Relaxed structures from a DFT study of Cu on Dy's site in Dy2O3 (Ia-3)

They can include metastable forms and reference structures, such as a clean host or a free molecule. Learned potentials proposed many of the starting structures, and made any amorphous part.

A periodic cell (CuDy31O48, charge -2), relaxed in r2SCAN with forces of up to 0.14 eV/Å left:
80
Lattice="0 0 -10.5989 0 10.5989 0 10.5989 0 0" pbc="T T T"
Cu 1.11 0.199 -10.358
O 3.822 1.368 -9.567
O 6.782 3.889 -9.59
O 1.488 6.65 -9.566
O 8.893 9.063 -9.379
O 1.059 3.801 -9.231
O 6.326 6.745 -9.247
O 4.268 9.086 -9.231
O 6.641 1.002 -9.127
O 9.392 1.643 -9.133
O 3.93 4.24 -9.116
O 9.224 6.262 -9.131
O 1.379 9.489 -9.053
Dy 5.314 2.615 -8.325
Dy 10.537 7.973 -8.343
Dy 8.316 0.007 -8.013
Dy 7.61 5.246 -7.987
Dy 2.295 5.288 -7.967
Dy 2.996 10.587 -7.969
Dy 10.584 2.612 -7.64
Dy 5.324 7.937 -7.631
O 1.384 1.025 -6.799
O 9.22 4.234 -6.798
O 3.937 6.323 -6.821
O 6.673 9.543 -6.804
O 4.257 1.477 -6.687
O 6.347 3.768 -6.685
O 1.031 6.777 -6.703
O 9.581 9.087 -6.652
O 6.804 6.638 -6.373
O 3.809 9.196 -6.368
O 9.124 1.361 -6.296
O 1.512 3.921 -6.345
Dy 2.639 2.275 -5.309
Dy 7.964 2.963 -5.297
Dy 5.304 5.273 -5.321
Dy 10.592 5.281 -5.326
Dy 2.634 7.583 -5.337
Dy 7.961 8.278 -5.329
Dy 5.299 10.568 -5.321
Dy 10.59 10.579 -5.307
O 6.767 1.349 -4.287
O 3.801 3.905 -4.274
O 9.083 6.635 -4.287
O 1.495 9.201 -4.323
O 4.249 6.77 -3.957
O 6.329 9.056 -3.969
O 1.054 1.467 -3.94
O 9.565 3.796 -3.941
O 3.915 1.003 -3.827
O 6.665 4.226 -3.815
O 1.373 6.309 -3.841
O 9.219 9.515 -3.817
Dy 5.282 2.606 -3.01
Dy 0.007 7.928 -3.001
Dy 2.986 5.283 -2.666
Dy 8.297 5.277 -2.661
Dy 7.609 10.588 -2.662
Dy 2.29 10.523 -2.649
Dy 10.586 2.601 -2.318
Dy 5.304 7.926 -2.333
O 9.079 1.22 -1.721
O 1.39 4.256 -1.497
O 6.654 6.301 -1.535
O 1.232 8.889 -1.512
O 3.968 9.534 -1.525
O 6.267 1.446 -1.4
O 4.247 3.781 -1.397
O 9.543 6.777 -1.396
O 1.549 1.391 -1.12
O 3.817 6.638 -1.061
O 6.793 9.187 -1.079
O 9.107 3.948 -1.044
Dy 7.997 2.252 -0.052
Dy 2.644 2.984 -0.004
Dy 0.002 5.281 -0.02
Dy 5.309 5.26 -0.028
Dy 7.948 7.593 -0.004
Dy 2.645 8.242 -0.022
Dy 5.308 10.567 -0.019

A periodic cell (CuDy31O48, charge -3, atomic moments summing to 0.7 μB), relaxed in r2SCAN with forces of up to 0.15 eV/Å left:
80
Lattice="0 0 -10.5989 0 10.5989 0 10.5989 0 0" pbc="T T T"
Dy 7.91 7.609 -10.592
Dy 2.601 8.308 -10.588
Dy 2.552 2.951 -10.495
Cu 1.036 0.443 -10.119
O 3.928 1.407 -9.614
O 6.759 3.92 -9.58
O 1.463 6.697 -9.557
O 8.855 9.076 -9.353
O 0.972 3.946 -9.208
O 6.289 6.769 -9.233
O 4.255 9.133 -9.214
O 6.643 1.027 -9.111
O 9.356 1.649 -9.137
O 3.893 4.269 -9.084
O 9.185 6.294 -9.131
O 1.366 9.473 -9.015
Dy 5.302 2.644 -8.318
Dy 10.509 7.998 -8.319
Dy 8.292 0.032 -7.991
Dy 2.934 0.101 -8.01
Dy 2.254 5.326 -7.954
Dy 7.598 5.269 -7.971
Dy 0.076 2.549 -7.701
Dy 5.281 7.975 -7.616
O 9.21 4.243 -6.806
O 3.908 6.355 -6.801
O 6.645 9.57 -6.789
O 1.378 0.982 -6.659
O 4.24 1.519 -6.677
O 6.332 3.8 -6.671
O 1.001 6.793 -6.678
O 9.549 9.106 -6.622
O 6.773 6.662 -6.361
O 3.776 9.229 -6.35
O 9.116 1.377 -6.296
O 1.501 3.924 -6.335
Dy 10.558 0.001 -5.262
Dy 2.614 2.286 -5.275
Dy 7.959 2.982 -5.306
Dy 5.274 5.293 -5.31
Dy 10.565 5.275 -5.333
Dy 2.609 7.615 -5.322
Dy 7.928 8.292 -5.315
Dy 5.255 10.588 -5.314
O 6.744 1.372 -4.287
O 9.053 6.641 -4.289
O 1.458 9.21 -4.294
O 3.78 3.93 -4.249
O 6.292 9.075 -3.961
O 1.02 1.492 -3.903
O 9.541 3.81 -3.928
O 4.221 6.788 -3.937
O 3.891 1.022 -3.804
O 6.639 4.244 -3.81
O 1.348 6.312 -3.83
O 9.177 9.514 -3.79
Dy 5.254 2.63 -2.984
Dy 10.582 7.936 -2.996
Dy 7.585 0.013 -2.662
Dy 8.262 5.293 -2.658
Dy 2.959 5.293 -2.629
Dy 2.253 10.545 -2.605
Dy 10.574 2.623 -2.287
Dy 5.27 7.947 -2.317
O 9.054 1.242 -1.714
O 1.36 4.281 -1.467
O 6.614 6.313 -1.524
O 1.208 8.883 -1.511
O 3.95 9.561 -1.507
O 6.262 1.468 -1.394
O 4.22 3.796 -1.369
O 9.49 6.81 -1.401
O 1.534 1.409 -1.126
O 6.787 9.2 -1.088
O 9.079 3.983 -1.036
O 3.782 6.67 -1.038
Dy 7.975 2.283 -0.046
Dy 5.257 5.275 -0.012
Dy 10.575 5.34 -0.018
Dy 5.313 10.583 -0.005

A periodic cell (CuDy31O48, charge -3, atomic moments summing to 0.7 μB), relaxed in r2SCAN with forces of up to 0.15 eV/Å left:
80
Lattice="0 0 -10.5989 0 10.5989 0 10.5989 0 0" pbc="T T T"
Dy 5.253 5.28 -10.585
Dy 10.581 5.345 -10.59
Dy 7.918 7.621 -10.572
Dy 2.605 8.323 -10.577
Dy 5.321 10.595 -10.58
Dy 2.533 2.914 -10.484
Cu 0.48 0.512 -9.616
O 3.921 1.404 -9.579
O 6.773 3.93 -9.561
O 1.472 6.705 -9.542
O 8.879 9.106 -9.359
O 9.447 1.607 -9.188
O 0.97 3.944 -9.18
O 6.295 6.783 -9.211
O 4.266 9.145 -9.197
O 6.675 1.053 -9.095
O 3.904 4.271 -9.053
O 9.191 6.319 -9.098
O 1.398 9.477 -9.018
Dy 5.309 2.656 -8.297
Dy 10.53 8.008 -8.306
Dy 8.293 0.023 -7.966
Dy 2.932 0.107 -7.999
Dy 7.593 5.287 -7.951
Dy 2.267 5.337 -7.943
Dy 0.073 2.595 -7.631
Dy 5.277 7.986 -7.598
O 9.207 4.264 -6.78
O 3.911 6.366 -6.778
O 6.653 9.578 -6.777
O 4.246 1.532 -6.662
O 1.003 6.806 -6.666
O 1.389 1.002 -6.637
O 6.337 3.812 -6.648
O 9.546 9.11 -6.612
O 9.114 1.393 -6.306
O 1.502 3.934 -6.321
O 6.772 6.675 -6.336
O 3.781 9.239 -6.33
Dy 5.258 0.005 -5.3
Dy 2.624 2.296 -5.254
Dy 7.96 2.993 -5.279
Dy 5.273 5.305 -5.286
Dy 10.572 5.294 -5.303
Dy 2.608 7.626 -5.301
Dy 7.931 8.3 -5.291
Dy 10.565 0.011 -5.247
O 6.751 1.381 -4.268
O 9.056 6.651 -4.269
O 1.45 9.221 -4.289
O 3.782 3.943 -4.224
O 1.012 1.502 -3.909
O 9.547 3.824 -3.911
O 4.224 6.802 -3.916
O 6.295 9.088 -3.943
O 3.901 1.035 -3.795
O 6.643 4.254 -3.787
O 1.351 6.325 -3.807
O 9.179 9.528 -3.775
Dy 5.252 2.642 -2.962
Dy 10.59 7.953 -2.975
Dy 7.591 0.025 -2.644
Dy 2.961 5.304 -2.597
Dy 8.271 5.3 -2.632
Dy 2.258 10.569 -2.576
Dy 0.005 2.618 -2.266
Dy 5.273 7.957 -2.294
O 9.061 1.251 -1.698
O 6.621 6.324 -1.5
O 1.223 8.897 -1.501
O 3.961 9.577 -1.477
O 6.274 1.485 -1.371
O 1.358 4.306 -1.438
O 9.497 6.819 -1.378
O 4.228 3.807 -1.348
O 1.603 1.46 -1.172
O 6.791 9.213 -1.068
O 9.085 3.989 -1.012
O 3.791 6.682 -1.016
Dy 7.977 2.294 -0.043

A periodic cell (CuDy31O48, charge -2), relaxed in r2SCAN:
80
Lattice="0 0 -10.5989 0 10.5989 0 10.5989 0 0" pbc="T T T"
Dy 2.627 2.977 -10.593
Dy 7.941 7.597 -10.596
Cu 0.544 0.545 -10.057
O 3.827 1.378 -9.554
O 6.793 3.907 -9.576
O 1.487 6.682 -9.557
O 8.876 9.065 -9.363
O 9.548 1.526 -9.22
O 1.046 3.827 -9.223
O 6.32 6.763 -9.235
O 4.273 9.118 -9.213
O 6.681 1.044 -9.112
O 3.929 4.254 -9.098
O 9.223 6.281 -9.12
O 1.379 9.549 -9.075
Dy 5.312 2.638 -8.308
Dy 10.553 8.007 -8.34
Dy 2.976 0.008 -7.973
Dy 2.291 5.313 -7.962
Dy 7.605 5.275 -7.975
Dy 8.308 10.597 -7.985
Dy 0.007 2.628 -7.624
Dy 5.309 7.955 -7.62
O 1.377 1.047 -6.774
O 9.218 4.24 -6.803
O 3.928 6.342 -6.806
O 6.666 9.56 -6.793
O 4.253 1.503 -6.671
O 6.341 3.795 -6.672
O 1.024 6.794 -6.694
O 9.574 9.107 -6.639
O 6.795 6.66 -6.36
O 3.797 9.219 -6.361
O 9.117 1.389 -6.327
O 1.502 3.93 -6.347
Dy 10.587 0.003 -5.289
Dy 2.638 2.292 -5.288
Dy 7.954 2.981 -5.291
Dy 5.296 5.297 -5.304
Dy 10.585 5.295 -5.321
Dy 2.626 7.606 -5.326
Dy 7.948 8.292 -5.311
Dy 5.279 10.586 -5.306
O 6.763 1.366 -4.28
O 3.794 3.928 -4.26
O 9.072 6.643 -4.287
O 1.48 9.224 -4.32
O 6.314 9.073 -3.958
O 1.043 1.488 -3.919
O 9.559 3.808 -3.934
O 4.24 6.796 -3.941
O 3.906 1.025 -3.807
O 6.66 4.241 -3.805
O 1.365 6.321 -3.838
O 9.205 9.537 -3.811
Dy 5.274 2.626 -2.995
Dy 0.004 7.942 -3.004
Dy 7.596 0.005 -2.659
Dy 8.291 5.29 -2.652
Dy 2.98 5.31 -2.647
Dy 2.26 10.554 -2.594
Dy 10.595 2.615 -2.292
Dy 5.289 7.949 -2.309
O 9.064 1.238 -1.724
O 1.387 4.274 -1.483
O 6.642 6.314 -1.528
O 1.237 8.877 -1.536
O 3.961 9.575 -1.494
O 6.28 1.481 -1.377
O 4.239 3.798 -1.382
O 9.536 6.79 -1.395
O 1.526 1.381 -1.053
O 6.789 9.206 -1.064
O 9.106 3.962 -1.026
O 3.807 6.667 -1.041
Dy 8.006 2.261 -0.046
Dy 0.002 5.312 -0.013
Dy 5.295 5.28 -0.015
Dy 2.614 8.309 -0.005
Dy 5.311 10.588 0.001

A periodic cell (CuDy31O48, charge -1, atomic moments summing to 0.9 μB), relaxed in r2SCAN with forces of up to 0.24 eV/Å left:
80
Lattice="0 0 -10.5989 0 10.5989 0 10.5989 0 0" pbc="T T T"
Dy 2.645 2.997 -10.591
Dy 0.004 5.287 -10.595
Dy 7.949 7.607 -10.584
Dy 2.674 8.261 -10.588
Cu 0.711 10.593 -10.581
O 3.783 1.352 -9.562
O 6.796 3.897 -9.576
O 1.497 6.676 -9.554
O 8.929 9.086 -9.388
O 9.53 1.553 -9.189
O 1.069 3.814 -9.214
O 6.326 6.762 -9.228
O 4.244 9.081 -9.217
O 6.665 1.019 -9.118
O 3.93 4.244 -9.107
O 9.23 6.278 -9.109
O 1.347 9.547 -9.103
Dy 5.318 2.628 -8.316
Dy 10.544 7.973 -8.325
Dy 8.335 0.009 -8
Dy 7.611 5.263 -7.969
Dy 2.307 5.31 -7.947
Dy 2.99 10.592 -7.941
Dy 10.592 2.635 -7.621
Dy 5.326 7.945 -7.607
O 1.385 1.039 -6.793
O 9.229 4.256 -6.782
O 3.94 6.344 -6.793
O 6.684 9.558 -6.794
O 4.255 1.483 -6.69
O 6.345 3.779 -6.676
O 1.045 6.805 -6.676
O 9.596 9.108 -6.637
O 6.818 6.657 -6.35
O 9.136 1.38 -6.299
O 1.51 3.944 -6.33
O 3.804 9.22 -6.344
Dy 10.598 0.006 -5.288
Dy 2.656 2.311 -5.31
Dy 7.967 2.987 -5.289
Dy 0.003 5.316 -5.301
Dy 5.314 5.293 -5.302
Dy 2.644 7.606 -5.299
Dy 7.966 8.298 -5.309
Dy 5.316 10.592 -5.312
O 6.783 1.369 -4.27
O 3.815 3.924 -4.261
O 9.124 6.697 -4.232
O 1.511 9.225 -4.218
O 6.331 9.078 -3.954
O 1.072 1.506 -3.932
O 9.565 3.831 -3.931
O 4.251 6.782 -3.937
O 3.933 1.041 -3.813
O 6.682 4.252 -3.802
O 1.369 6.362 -3.782
O 9.228 9.543 -3.801
Dy 5.308 2.637 -2.994
Dy 10.588 7.98 -2.951
Dy 2.319 0.013 -2.659
Dy 2.991 5.286 -2.652
Dy 7.61 0.006 -2.646
Dy 8.303 5.305 -2.642
Dy 10.574 2.636 -2.314
Dy 5.306 7.94 -2.321
O 9.104 1.211 -1.691
O 1.391 4.253 -1.484
O 6.657 6.321 -1.519
O 3.926 9.537 -1.502
O 6.284 1.465 -1.374
O 4.247 3.79 -1.379
O 9.571 6.807 -1.363
O 1.071 9.177 -1.304
O 1.474 1.38 -1.061
O 6.783 9.204 -1.059
O 9.108 3.962 -1.031
O 3.803 6.657 -1.049
Dy 8.025 2.249 -0.029
Dy 5.318 5.27 -0.013
Dy 5.314 10.583 -0.006

A periodic cell (CuDy31O48, charge -1, atomic moments summing to 1 μB), relaxed in r2SCAN with forces of up to 0.15 eV/Å left:
80
Lattice="0 0 -10.5989 0 10.5989 0 10.5989 0 0" pbc="T T T"
Dy 2.658 2.997 -10.594
Dy 7.942 7.607 -10.595
Dy 5.316 10.587 -10.595
Cu 0.387 0.497 -10.233
O 3.819 1.381 -9.552
O 6.804 3.909 -9.57
O 1.486 6.714 -9.547
O 8.901 9.09 -9.382
O 9.612 1.425 -9.228
O 1.042 3.807 -9.227
O 6.32 6.772 -9.238
O 4.237 9.12 -9.214
O 1.298 9.709 -9.196
O 6.69 1.053 -9.104
O 3.92 4.256 -9.107
O 9.236 6.299 -9.114
Dy 10.545 8.014 -8.359
Dy 5.313 2.65 -8.304
Dy 2.989 0.019 -7.959
Dy 2.285 5.319 -7.956
Dy 7.605 5.291 -7.969
Dy 8.284 10.569 -7.961
Dy 0.006 2.642 -7.596
Dy 5.298 7.953 -7.621
O 1.376 1.05 -6.782
O 9.214 4.239 -6.805
O 3.92 6.342 -6.806
O 6.658 9.552 -6.786
O 4.25 1.493 -6.679
O 6.344 3.796 -6.674
O 1.02 6.808 -6.699
O 9.576 9.106 -6.644
O 6.784 6.664 -6.357
O 3.788 9.22 -6.361
O 9.112 1.384 -6.34
O 1.492 3.925 -6.348
Dy 10.584 0.003 -5.287
Dy 2.648 2.296 -5.285
Dy 7.951 2.98 -5.293
Dy 5.292 5.294 -5.306
Dy 10.58 5.306 -5.323
Dy 2.625 7.603 -5.317
Dy 7.949 8.285 -5.309
Dy 5.281 10.581 -5.293
O 6.779 1.359 -4.268
O 3.798 3.924 -4.252
O 9.069 6.642 -4.274
O 1.48 9.227 -4.315
O 1.055 1.488 -3.907
O 9.56 3.8 -3.929
O 4.242 6.792 -3.938
O 6.335 9.082 -3.942
O 3.913 1.029 -3.801
O 6.663 4.241 -3.81
O 1.361 6.316 -3.834
O 9.214 9.538 -3.808
Dy 5.292 2.628 -2.992
Dy 0.005 7.94 -2.994
Dy 7.626 0.006 -2.644
Dy 2.982 5.309 -2.649
Dy 8.289 5.282 -2.645
Dy 2.267 10.541 -2.622
Dy 10.585 2.625 -2.311
Dy 5.292 7.952 -2.313
O 9.147 1.174 -1.62
O 1.387 4.24 -1.488
O 6.649 6.323 -1.525
O 1.217 8.912 -1.522
O 3.964 9.581 -1.496
O 6.316 1.489 -1.363
O 4.247 3.796 -1.383
O 9.537 6.785 -1.388
O 6.793 9.214 -1.063
O 1.501 1.317 -0.988
O 9.113 3.944 -1.016
O 3.806 6.67 -1.041
Dy 7.996 2.251 -0.032
Dy 0.005 5.314 -0.016
Dy 5.304 5.283 -0.017
Dy 2.624 8.306 -0.035

A periodic cell (CuDy63O96, atomic moments summing to 1.9 μB), relaxed in r2SCAN:
160
Lattice="-10.5989 -10.5989 0 -10.5989 0 -10.5989 0 -10.5989 -10.5989" pbc="T T T"
O -12 -11.916 -20.264
O -14.843 -14.384 -19.835
O -17.277 -16.947 -19.701
Dy -13.584 -15.882 -18.552
Dy -12.852 -10.619 -18.597
Dy -15.898 -13.244 -18.208
Dy -10.576 -7.97 -18.232
O -17.273 -14.847 -17.388
O -14.515 -11.642 -17.412
O -9.221 -9.551 -17.38
O -16.946 -19.702 -17.276
O -14.848 -17.388 -17.273
O -11.637 -12.096 -17.301
O -12.092 -9.229 -16.987
O -19.703 -17.276 -16.946
O -14.405 -14.523 -16.947
Dy -13.245 -18.208 -15.898
Dy -15.899 -15.898 -15.899
Dy -18.553 -13.584 -15.883
Dy -13.249 -12.902 -15.914
Dy -10.601 -10.598 -15.904
Dy -7.944 -8.29 -15.893
O -12.102 -14.53 -14.856
O -9.108 -11.969 -14.854
O -14.398 -9.229 -14.856
O -14.385 -19.835 -14.842
O -17.388 -17.273 -14.848
O -11.643 -17.412 -14.515
O -16.947 -14.405 -14.524
O -14.856 -12.101 -14.53
O -9.556 -9.104 -14.525
O -11.644 -6.8 -14.531
O -14.524 -16.947 -14.405
O -9.23 -14.856 -14.398
O -19.836 -14.843 -14.384
O -11.976 -11.643 -14.414
O -6.666 -9.553 -14.397
Dy -15.882 -18.552 -13.583
Dy -10.604 -13.25 -13.596
Dy -12.908 -5.304 -13.253
Dy -18.208 -15.898 -13.245
Dy -12.903 -15.913 -13.249
Dy -13.596 -10.604 -13.25
Dy -8.294 -10.599 -13.247
Dy -2.965 -10.623 -13.227
Dy -10.62 -18.596 -12.853
Dy -5.305 -13.254 -12.907
Dy -15.912 -13.249 -12.903
Dy -10.599 -7.95 -12.904
O -9.229 -16.988 -12.092
O -14.53 -14.856 -12.101
O -17.3 -11.638 -12.097
O -6.672 -11.642 -12.093
O -11.973 -9.558 -12.097
O -9.228 -6.343 -12.089
O -11.915 -20.264 -12.001
O -11.643 -14.415 -11.976
O -9.558 -12.097 -11.973
O -14.854 -9.108 -11.969
O -4.21 -9.105 -11.968
O -6.342 -6.799 -11.968
O -11.647 -3.817 -11.976
O -20.261 -12.003 -11.918
O -12.097 -17.301 -11.638
O -17.412 -14.515 -11.643
O -6.801 -14.532 -11.643
O -14.414 -11.976 -11.643
O -3.818 -11.976 -11.646
O -9.101 -9.225 -11.64
O -12.093 -6.672 -11.642
Dy -7.97 -18.233 -10.576
Dy -10.598 -15.904 -10.601
Dy -5.3 -15.898 -10.598
Dy -13.25 -13.596 -10.604
Dy -18.595 -12.853 -10.62
Dy -7.95 -12.904 -10.598
Cu -21.194 -10.601 -10.601
Dy -15.904 -10.601 -10.598
Dy -10.599 -10.599 -10.599
Dy -5.294 -10.596 -10.599
Dy -13.248 -8.293 -10.599
Dy -2.601 -8.346 -10.578
Dy -7.948 -7.601 -10.594
Dy -10.6 -5.293 -10.597
Dy -5.299 -5.3 -10.599
Dy -13.228 -2.965 -10.622
O -9.105 -14.525 -9.556
O -12.097 -11.973 -9.558
O -17.379 -9.221 -9.551
O -6.784 -9.222 -9.555
O -14.397 -6.666 -9.553
O -3.786 -6.683 -9.555
O -9.101 -3.897 -9.56
O -0.935 -9.195 -9.28
O -9.551 -17.38 -9.222
O -14.856 -14.398 -9.229
O -16.987 -12.093 -9.229
O -6.344 -12.089 -9.228
O -11.64 -9.101 -9.225
O -9.555 -6.783 -9.222
O -9.281 -0.935 -9.198
O -11.97 -14.854 -9.108
O -9.225 -11.64 -9.101
O -14.526 -9.556 -9.104
O -3.897 -9.56 -9.101
O -6.668 -6.341 -9.096
O -11.968 -4.21 -9.106
Dy -10.599 -13.248 -8.293
Dy -15.893 -7.944 -8.29
Dy -5.285 -7.949 -8.295
Dy -10.577 -2.601 -8.345
Dy -18.232 -10.575 -7.97
Dy -12.904 -10.598 -7.95
Dy -2.99 -5.299 -7.953
Dy -8.29 -15.893 -7.943
Dy -7.602 -10.594 -7.948
Dy -8.295 -5.285 -7.948
Dy -10.594 -7.948 -7.601
Dy -5.316 -2.645 -7.614
O -14.532 -11.644 -6.8
O -9.222 -9.555 -6.783
O -1.362 -6.355 -6.813
O -11.968 -6.341 -6.8
O -6.674 -4.25 -6.792
O -9.554 -14.397 -6.666
O -11.642 -12.093 -6.672
O -6.342 -9.096 -6.668
O -4.251 -6.793 -6.674
O -9.555 -3.786 -6.683
O -6.813 -1.363 -6.355
O -6.799 -11.968 -6.341
O -12.09 -9.228 -6.344
O -9.097 -6.668 -6.341
O -3.81 -3.925 -6.35
Dy -13.254 -12.907 -5.305
Dy -10.597 -10.6 -5.294
Dy -5.299 -10.598 -5.3
Dy -7.949 -8.295 -5.285
Dy -2.645 -7.614 -5.315
Dy -10.6 -5.299 -5.299
Dy -5.3 -5.299 -5.299
Dy -0.001 -5.299 -5.299
Dy -7.954 -2.99 -5.299
Dy -5.3 0 -5.298
O -6.793 -6.674 -4.25
O -1.496 -3.921 -4.251
O -9.106 -11.969 -4.211
O -9.56 -9.101 -3.897
O -6.35 -3.81 -3.924
O -4.252 -1.496 -3.921
O -11.976 -11.646 -3.818
O -6.683 -9.555 -3.787
O -3.925 -6.35 -3.809
Dy -10.623 -13.228 -2.966
Dy -5.3 -7.953 -2.989
Dy -8.345 -10.578 -2.603
Dy -7.614 -5.315 -2.645
O -3.921 -4.251 -1.495
O -6.355 -6.813 -1.362
O -9.195 -9.283 -0.935

A periodic cell (CuDy63O96, charge +2), relaxed in r2SCAN:
160
Lattice="-10.5989 -10.5989 0 -10.5989 0 -10.5989 0 -10.5989 -10.5989" pbc="T T T"
O -11.902 -11.861 -20.347
O -14.838 -14.381 -19.841
O -17.291 -16.957 -19.711
Dy -12.868 -10.632 -18.567
Dy -13.585 -15.882 -18.549
Dy -15.905 -13.248 -18.21
Dy -10.549 -7.954 -18.218
O -17.281 -14.851 -17.394
O -14.513 -11.644 -17.417
O -9.224 -9.564 -17.384
O -16.957 -19.712 -17.291
O -14.851 -17.393 -17.281
O -11.646 -12.101 -17.322
O -19.712 -17.291 -16.956
O -14.412 -14.528 -16.952
O -12.103 -9.23 -17.036
Dy -13.248 -18.209 -15.906
Dy -15.903 -15.902 -15.904
Dy -18.548 -13.585 -15.882
Dy -13.255 -12.916 -15.908
Dy -10.601 -10.605 -15.893
Dy -7.944 -8.297 -15.879
O -17.394 -17.28 -14.852
O -12.103 -14.535 -14.856
O -9.116 -11.968 -14.86
O -14.393 -9.23 -14.859
O -14.382 -19.84 -14.838
O -11.644 -17.417 -14.513
O -16.952 -14.412 -14.528
O -14.856 -12.103 -14.535
O -9.565 -9.108 -14.531
O -11.643 -6.796 -14.533
O -14.528 -16.951 -14.413
O -9.23 -14.859 -14.393
O -19.841 -14.838 -14.381
O -11.977 -11.646 -14.425
O -6.665 -9.554 -14.4
Dy -15.882 -18.548 -13.586
Dy -10.605 -13.252 -13.592
Dy -12.916 -15.907 -13.255
Dy -13.592 -10.605 -13.252
Dy -12.9 -5.319 -13.253
Dy -18.21 -15.905 -13.248
Dy -8.296 -10.6 -13.245
Dy -2.979 -10.649 -13.243
Dy -10.633 -18.567 -12.869
Dy -15.907 -13.255 -12.916
Dy -5.318 -13.254 -12.9
Dy -10.597 -7.952 -12.901
O -9.23 -17.037 -12.102
O -14.536 -14.856 -12.103
O -17.322 -11.647 -12.101
O -6.666 -11.633 -12.09
O -11.974 -9.555 -12.097
O -9.229 -6.338 -12.081
O -11.647 -14.424 -11.977
O -9.555 -12.097 -11.973
O -14.86 -9.117 -11.968
O -4.162 -9.094 -11.967
O -6.337 -6.803 -11.967
O -11.633 -3.814 -11.974
O -11.863 -20.345 -11.903
O -20.348 -11.903 -11.862
O -12.102 -17.321 -11.646
O -17.417 -14.513 -11.643
O -6.797 -14.533 -11.643
O -14.425 -11.977 -11.646
O -3.814 -11.973 -11.634
O -9.099 -9.223 -11.643
O -12.089 -6.667 -11.633
Dy -10.605 -15.893 -10.601
Dy -13.252 -13.592 -10.604
Dy -18.567 -12.869 -10.631
Dy -7.952 -12.901 -10.597
Dy -15.893 -10.602 -10.605
Dy -10.598 -10.598 -10.598
Dy -5.305 -10.596 -10.592
Dy -13.245 -8.296 -10.6
Dy -2.631 -8.329 -10.566
Dy -7.945 -7.605 -10.593
Dy -10.592 -5.305 -10.596
Dy -5.299 -5.299 -10.598
Dy -13.243 -2.978 -10.649
Dy -7.955 -18.219 -10.548
O -9.108 -14.531 -9.565
O -12.097 -11.974 -9.555
O -17.384 -9.224 -9.564
O -6.773 -9.221 -9.551
O -14.4 -6.665 -9.554
O -3.78 -6.684 -9.553
O -9.096 -3.876 -9.551
O -0.85 -9.295 -9.336
O -9.334 -0.852 -9.295
O -9.564 -17.383 -9.223
O -14.86 -14.394 -9.23
O -17.035 -12.103 -9.23
O -6.338 -12.081 -9.229
O -11.643 -9.1 -9.223
O -9.551 -6.773 -9.221
O -11.968 -14.86 -9.116
O -9.223 -11.643 -9.1
O -14.531 -9.565 -9.108
O -3.875 -9.551 -9.096
O -6.661 -6.341 -9.094
O -11.967 -4.161 -9.095
Dy -10.6 -13.245 -8.296
Dy -15.879 -7.944 -8.297
Dy -5.29 -7.943 -8.281
Dy -10.565 -2.631 -8.329
Dy -12.901 -10.597 -7.952
Dy -18.219 -10.549 -7.954
Dy -8.297 -15.879 -7.945
Dy -7.605 -10.592 -7.945
Dy -8.281 -5.29 -7.942
Dy -2.987 -5.292 -7.948
Dy -10.593 -7.945 -7.605
Dy -5.316 -2.649 -7.611
O -14.533 -11.643 -6.796
O -9.221 -9.551 -6.773
O -1.356 -6.359 -6.816
O -11.967 -6.337 -6.804
O -6.669 -4.246 -6.784
O -9.554 -14.4 -6.664
O -11.633 -12.089 -6.666
O -6.341 -9.094 -6.661
O -4.245 -6.785 -6.669
O -9.553 -3.78 -6.684
O -6.816 -1.356 -6.359
O -6.803 -11.967 -6.338
O -12.081 -9.229 -6.338
O -9.094 -6.662 -6.341
O -3.804 -3.917 -6.346
Dy -13.253 -12.9 -5.319
Dy -10.596 -10.592 -5.305
Dy -5.299 -10.598 -5.298
Dy -7.943 -8.282 -5.289
Dy -2.648 -7.612 -5.315
Dy -10.598 -5.298 -5.299
Dy -5.295 -5.295 -5.294
Dy 0 -5.298 -5.299
Dy -7.949 -2.988 -5.292
Dy -5.299 0.001 -5.299
O -9.095 -11.967 -4.162
O -6.785 -6.67 -4.245
O -1.485 -3.906 -4.241
O -9.551 -9.097 -3.875
O -6.346 -3.804 -3.917
O -4.241 -1.485 -3.906
O -11.974 -11.634 -3.814
O -6.684 -9.553 -3.78
O -3.917 -6.347 -3.804
Dy -10.649 -13.243 -2.979
Dy -5.292 -7.949 -2.987
Dy -8.329 -10.566 -2.631
Dy -7.612 -5.316 -2.648
O -3.906 -4.241 -1.486
O -6.359 -6.816 -1.355
O -9.296 -9.337 -0.851
Dy -5.299 -5.299 0.001
Cu 0 0 0
